ZrPd₆Ge₃Si₃ [#187]
functional: PET-OMat-S (machine-learned potential)
volume: 16.2 Å³ per atom

intermetallic Nb₃Ta₃PtAl [#146]
functional: PW91
volume: 17.5 Å³ per atom

ordered Sn₀.₅Si₀.₅C [#156]
functional: rSCAN
volume: 13.1 Å³ per atom

aluminum oxide chloride [#59], under uniaxial strain of +2% in the [100] direction
functional: PBE+D3(BJ)
volume: 15.1 Å³ per atom
experiment: unstrained AlOCl (Pmmn): volume 16.71 Å³/atom (diffraction)

barium europium nickel phosphide BaEuNi₄P₄ [#12]
functional: PBEsol
volume: 16.5 Å³ per atom

HfSnP₂Br₂ [#6]
functional: PBE+D3(BJ)
volume: 24.6 Å³ per atom

γ-trigermanium tetranitride
functional: revTPSS
volume: 10.2 Å³ per atom

zhangpeishanite (BaFCl)
functional: PBEsol
volume: 22.7 Å³ per atom
experiment: volume 23.56 Å³/atom (diffraction)